First-principles data

## tetragonal SrLaFeO4 (space group I4mm)
HSE06 results
high-frequency dielectric constant: 4.58
refractive index: 2.14
Δn: 0.004
below-gap reflectance: 0.132
electronic polarizability αe: 12.4 Å³ per formula unit

## MnInF3 (space group P-1)
r2SCAN+U+rVV10 and HSE06 results
high-frequency dielectric constant: 3.86
lattice contribution to the static dielectric constant: 9.45
refractive index: 1.96
Δn: 0.497
below-gap reflectance: 0.106
electronic polarizability αe: 9.35 Å³ per formula unit

## hexagonal SrAgSb (space group P6_3/mmc)
HSE06 results
high-frequency dielectric constant: 11.9
refractive index: 3.45
Δn: 0.521
below-gap reflectance: 0.303
electronic polarizability αe: 15.7 Å³ per formula unit

## monoclinic Ca2VO4 (space group P2_1/c)
HSE06 results
high-frequency dielectric constant: 3.62
refractive index: 1.90
Δn: 0.103
below-gap reflectance: 0.097
electronic polarizability αe: 10.3 Å³ per formula unit

## tetragonal Li6MoN4 (space group P4_2/nmc)
HSE06 results
high-frequency dielectric constant: 4.60
refractive index: 2.14
Δn: 0.174
below-gap reflectance: 0.132
electronic polarizability αe: 14.0 Å³ per formula unit

## LiN3 (space group C2/m)
r2SCAN results
high-frequency dielectric constant: 2.76
lattice contribution to the static dielectric constant: 6.40
refractive index: 1.66
Δn: 0.532
below-gap reflectance: 0.062
electronic polarizability αe: 3.78 Å³ per formula unit

## 3R-MoTe2
HSE06 results
high-frequency dielectric constant: 14.8
refractive index: 3.85
Δn: 1.411
below-gap reflectance: 0.345
electronic polarizability αe: 15.2 Å³ per formula unit
measured: MoTe2 (2H, P63/mmc): electronic permittivity = 8.4 (along c, from reflectance at 1.6 um, at liquid-nitrogen temperature), refractive index = 3.3 (at 1550 nm, along c, spectroscopic ellipsometry); MoTe2 (P63/mmc): size of the birefringence = 1.54 (roughly, negative, for light of 1,550 nm, by spectroscopic ellipsometry, on exfoliated multilayer flakes)

## monoclinic Co2V2O7 (space group P2_1/c)
HSE06 results
high-frequency dielectric constant: 4.48
refractive index: 2.12
Δn: 0.129
below-gap reflectance: 0.128
electronic polarizability αe: 16.5 Å³ per formula unit

## monoclinic V3O7 (space group C2/c)
r2SCAN+U and HSE06 results
high-frequency dielectric constant: 4.76
lattice contribution to the static dielectric constant: 10.6
refractive index: 2.18
Δn: 0.156
below-gap reflectance: 0.138
electronic polarizability αe: 16.2 Å³ per formula unit

## Sr2Bi2O5 (space group P21/c)
HSE06 results
high-frequency dielectric constant: 4.47
refractive index: 2.12
Δn: 0.249
below-gap reflectance: 0.128
electronic polarizability αe: 19.8 Å³ per formula unit

## monoclinic Se2O2F2 (space group C2)
r2SCAN and r2SCAN+rVV10 results
high-frequency dielectric constant: 4.05
lattice contribution to the static dielectric constant: 4.90
refractive index: 2.01
Δn: 0.442
below-gap reflectance: 0.113
electronic polarizability αe: 11.3 Å³ per formula unit

## rhombohedral KIrF6 (space group R-3)
r2SCAN and HSE06 results
high-frequency dielectric constant: 2.37
lattice contribution to the static dielectric constant: 3.09
refractive index: 1.54
Δn: 0.022
below-gap reflectance: 0.045
electronic polarizability αe: 8.71 Å³ per formula unit

## Rb2Te5 (space group C2/m)
r2SCAN and r2SCAN+rVV10 results
high-frequency dielectric constant: 11.8
lattice contribution to the static dielectric constant: 8.08
refractive index: 3.44
Δn: 1.243
below-gap reflectance: 0.302
electronic polarizability αe: 50.9 Å³ per formula unit

## orthorhombic TlFeO3 (space group Pnma)
HSE06 results
high-frequency dielectric constant: 6.56
refractive index: 2.56
Δn: 0.088
below-gap reflectance: 0.192
electronic polarizability αe: 8.87 Å³ per formula unit

## cubic Mg4B6O12S (space group I-43m)
r2SCAN results
high-frequency dielectric constant: 2.84
lattice contribution to the static dielectric constant: 4.86
refractive index: 1.69
Δn: 0.000
below-gap reflectance: 0.065
electronic polarizability αe: 20.6 Å³ per formula unit

## orthorhombic Sc2TiO5 (space group Cmc2_1)
HSE06 results
high-frequency dielectric constant: 4.04
refractive index: 2.01
Δn: 0.034
below-gap reflectance: 0.112
electronic polarizability αe: 12.0 Å³ per formula unit